First-principles data

Calculations on the tantalum vanadium silicide TaV₂Si₆ in C222 with r²SCAN+SOC yield a formation energy from the elements of -0.44 eV per atom.

Experimentally, BeS (F-43m) has a formation enthalpy of -233 kJ/mol (298 K, thermochemical tables). With optB86b-vdW, we obtain for NiAs-type BeS a formation energy from the elements of -0.75 eV per atom.

Calculations on AgSbF6 in R-3 (at 12 GPa) with r2SCAN meta-GGA yield a total (electronic + ionic) dielectric constant of 5.8.

Calculations on inverse Heusler AlCoTi₂ with RPA@PBEsol (remark: doubtful: it includes the strain energy of another functional's geometry) yield a formation energy from the elements of -0.21 eV per atom.

With HSE12s, we obtain for rutile O₂Ru a density of states within about 0.2 eV of the Fermi energy of 0.148 states/eV per atom.

Calculations on La2RuSe in P4/mmm with HSE06 hybrid DFT (remark: doubtful) yield a mean magnitude of the group velocity on the Fermi surface of 3.337 10⁵ m/s.

Calculations on Ba₂CuO₆Se in Fm3̄m with DFT (PBEsol) (remark: without LO-TO splitting) yield a highest-frequency Γ mode without LO–TO splitting of 516 cm-1.

Calculations on CsLiCdS2 in P3m1 with WC yield a calculated band gap of 1.55 eV.

Calculations on Rh2Ru in Immm with HSE06 hybrid DFT (remark: doubtful: it includes the strain energy of another functional's geometry) yield a formation energy from the elements of 0.01 eV per atom.

Calculations on Cd3ZnSTe3 in R3m (+3% biaxial strain in the (11-20) plane) with Stillinger-Weber (force field) yield a volume of 31.1 Å^3/atom.

With r2SCAN meta-GGA, we obtain for TaPt in Pmma a mean magnitude of the group velocity on the Fermi surface of 4.051 10⁵ m/s.

With r2SCAN meta-GGA, we obtain for Au3Ag2 in Immm (remark: without LO-TO splitting) a highest-frequency Γ mode without LO–TO splitting of 144 cm-1.

With r2SCAN meta-GGA, we obtain for Ca₂FN in R3̄m a bulk modulus K of 75 GPa.

Calculations on the potassium zinc fluoride K₃ZnF₆ in P1̄ (-1.5% equibiaxial strain in (001)) with PET-MAD-S 1.6 (machine-learned potential) yield a lowest zone-centre optic mode frequency (negative when imaginary) of 66.67 cm-1.

With MACE-MPA-0 (machine-learned potential), we obtain for BaSrSnS4 in Ama2 a formation energy from the elements of -1.42 eV per atom.

Calculations on the barium copper aluminum silicide BaCuAlSi₂ in I4̄m2 with r²SCAN+SOC yield a density of states within about 0.2 eV of the Fermi energy of 0.204 states/eV per atom.